Within GGA-PBEsol, NiCuAl2 in P4/mmm is found to have a ρ of 5.970 g/cm^3, an average nearest-neighbour interatomic distance of 2.497 angstrom, an a-axis lattice constant of 2.889 angstrom, a c-axis lattice parameter of 5.873 angstrom and an average distance from the Ni site to its 14 nearest neighbors of 2.661 angstrom.
Within GGA-PBEsol, zinc blende gallium(III) antimonide (-2.4% biaxial strain in the (001) plane) is found to have a ρ of 5.731 g/cm^3, an average nearest-neighbour interatomic distance of 2.623 angstrom, a distance from antimony to the closest atom in its first coordination shell of 2.623 angstrom, a maximum first-shell Sb–neighbour separation r$_{max}$ of 2.623 angstrom and a strain component in the direction normal to (001) of 2.081 %. In the lab, unstrained GaSb (cubic, F-43m) shows a density of 5.61 g/cm³.
Within GGA-PBEsol, tetragonal Al$_{3}$As$_{2}$Sb in I$\bar{4}$m2, No. 119 is found to have a ρ of 3.911 g/cm^3, an average nearest-neighbour interatomic distance of 2.509 angstrom, an a-axis lattice constant of 4.138 angstrom, a c-axis lattice parameter of 17.49 angstrom and an average distance from the Al site to its 4 nearest neighbors of 2.532 angstrom.
Within GGA-PBEsol, MoWC2 in Pmc21 (2 + 2 superlattice) is found to have a ρ of 12.34 g/cm^3, an average nearest-neighbour interatomic distance of 2.183 angstrom, an a-axis lattice constant of 2.818 angstrom, a b lattice parameter of 5.791 angstrom, a c-axis lattice parameter of 5.013 angstrom and an average distance from W to its 6 nearest neighbors of 2.183 angstrom.
B2 IrAl was studied in GGA-PBEsol, where its ρ equals 13.60 g/cm^3, its average nearest-neighbour interatomic distance equals 2.590 angstrom, its a-axis lattice constant equals 2.991 angstrom and its average distance from the Ir site to its 8 nearest neighbors equals 2.590 angstrom. In experiments on it, the density is 13.709 g/cm³ (X-ray) and a = 2.983 Å (CsCl type).
cubic AlB$_{3}$As$_{4}$ in P$\bar{4}$3m, No. 215 was studied in GGA-PBEsol, where its ρ equals 4.689 g/cm^3, its average nearest-neighbour interatomic distance equals 2.157 angstrom, its a-axis lattice constant equals 5.029 angstrom, its average distance from Al to its 4 nearest neighbors equals 2.323 angstrom and its average distance from B to its 4 nearest neighbors equals 2.133 angstrom.
trigonal Ti$_{2}$RuAl in P3m1, No. 156 was studied in r²SCAN, where its ρ equals 5.904 g/cm^3, its average nearest-neighbour interatomic distance equals 2.635 angstrom, its a-axis lattice constant equals 2.934 angstrom, its c-axis lattice parameter equals 8.441 angstrom and its average distance from the Ru site to its 12 nearest neighbors equals 2.755 angstrom.
hexagonal ordered Ta$_{0.5}$Nb$_{0.5}$Ge in P$\bar{6}$m2, No. 187 was studied in r²SCAN, where its ρ equals 7.951 g/cm^3, its average nearest-neighbour interatomic distance equals 2.548 angstrom, its a-axis lattice constant equals 4.453 angstrom, its c-axis lattice parameter equals 5.097 angstrom and its average distance from the Ge site to its 5 nearest neighbors equals 2.562 angstrom.
Within GGA-PBEsol, hexagonal ordered MoSb$_{0.5}$P$_{0.5}$ in P$\bar{6}$m2, No. 187 is found to have a ρ of 8.689 g/cm^3, an average nearest-neighbour interatomic distance of 2.514 angstrom, an a-axis lattice constant of 3.307 angstrom, a c-axis lattice parameter of 6.952 angstrom and an average distance from the Sb site to its 6 nearest neighbors of 2.733 angstrom.
hexagonal Pd$_{2}$AgSn in P$\bar{6}$m2, No. 187 was studied in r²SCAN, where its ρ equals 9.360 g/cm^3, its average nearest-neighbour interatomic distance equals 2.699 angstrom, its a-axis lattice constant equals 4.003 angstrom, its c-axis lattice parameter equals 5.617 angstrom and its average distance from the Pd site to its 8 nearest neighbors equals 2.730 angstrom.
Within GGA-PBEsol, cubic ordered Al$_{0.25}$In$_{0.75}$Sb in P$\bar{4}$3m, No. 215 is found to have a ρ of 5.371 g/cm^3, an average nearest-neighbour interatomic distance of 2.738 angstrom, an a-axis lattice constant of 6.426 angstrom, an average distance from Al to its 4 nearest neighbors of 2.692 angstrom and an average distance from In to its 4 nearest neighbors of 2.814 angstrom.
zinc blende cadmium monosulfide in F$\bar{4}$3m, No. 216 was studied in GGA-PBEsol, where its ρ equals 4.831 g/cm^3, its average nearest-neighbour interatomic distance equals 2.527 angstrom, its a-axis lattice constant equals 5.835 angstrom and its minimum Cd–neighbor distance d$_{min}$ equals 2.527 angstrom. Experimentally, it has a density of 4.82 g/cm³ (cubic) and a = 5.832 Å (X-ray diffraction).